Simulation summary

When triclinic NiHf15O32(-311) surface [P1, No. 1] (non-spin-polarized) is calculated with r2SCAN, the γ_surf is 1.35 J/m².
We ran r2SCAN+rVV10 on monoclinic InNbO4(010) surface and found that its electron affinity (semilocal DFT) is 3.46 eV and its semilocal ionisation potential IP = E_vac − EV is 7.26 eV.
We ran r2SCAN on tetragonal ordered Zr0.5Ti0.5Zn(110) surface [P4/mmm, No. 123] and found that its work function φ is 4.16 eV.
We ran a fit to the RPA's screening (on r2SCAN's bands) on NaSrHfSbO6 [F-43m] and found that its range-separation parameter μ is 1.41 Å⁻¹.
When monoclinic Cu2CdIn2Se5 [Cm, No. 8] is calculated with the study of doping limits (r2SCAN+rVV10, against HSE06's band edges), the n-type doping limit below the conduction band minimum is -0.129 eV and the Fermi-level limit for hole doping, measured upward from the top of the valence band is 0.04 eV.
As measured, ZrS2 (P-3m1) has a formation enthalpy of -135.3 kcal/mol, or -1.956 eV/atom (298 K). When cubic ZrS2 [Fd-3m, No. 227] is calculated with r2SCAN, the ΔHf is -1.78 eV per atom.
We ran RPBE on Cu12As4S13 tennantite(110) surface and found that its O adsorption energy (RPBE) is 1.59 eV.
When triclinic BaRhHf7O16 [P1, No. 1] is calculated with r2SCAN0, the ΔHf is -3.51 eV per atom.
When tetragonal ordered Mg0.5Hg0.5SiP2 [I-4, No. 82] is calculated with r2SCAN, the net magnetization is 0.00 μ_B/atom.
When tetragonal LiBeAs [P4/nmm, No. 129] is calculated with HSE06, the calculated energy gap is 1.58 eV.
When CdZnS2 [P-4m2] (carriers: electrons) is calculated with HSE06 with spin-orbit coupling where it matters, at 300 K, the conduction-band DOS effective mass from HSE06 is 0.19 m_e.
We ran r2SCAN+rVV10 on triclinic MnGe2Se4 [P-1, No. 2] and found that its maximum local magnetic moment is 4.33 Bohr magnetons, its net magnetization is 0.00 T and its energy advantage of parallel spin alignment over the best alternative arrangement is -37 meV per magnetic atom.
When CaCrO4 (I41/amd) is measured, the volume is 13.89 Å³/atom (diffraction). When CaCrO4 [I41/amd] is calculated with r2SCAN+rVV10, the mean atomic volume is 13.4 A^3/atom.
When orthorhombic ZrZn2Ge2(010) surface [Cmcm, No. 63] is calculated with RPBE (remark: on (010), next to Zn), the dissociative adsorption barrier of gas-phase CO2 (RPBE) is 1.241 eV, the RPBE energy of the CO2 dissociation transition state relative to the gas-phase molecule and clean surface is 1.24 eV and the DFT-RPBE energy of side-by-side CO2 dissociation products is 0.95 eV.
When CsCl-type MnZn is calculated with OFR2, the net magnetization is 0.00 μ_B/atom.
When BaAg2GeS4 (I-42m) is measured, the optical gap is 2.02 eV (at room temperature, by diffuse reflectance, on a polycrystalline sample). We ran HSE06+D3 on tetragonal BaAg2GeS4 [I-42m, No. 121] and found that its calculated energy gap is 1.67 eV.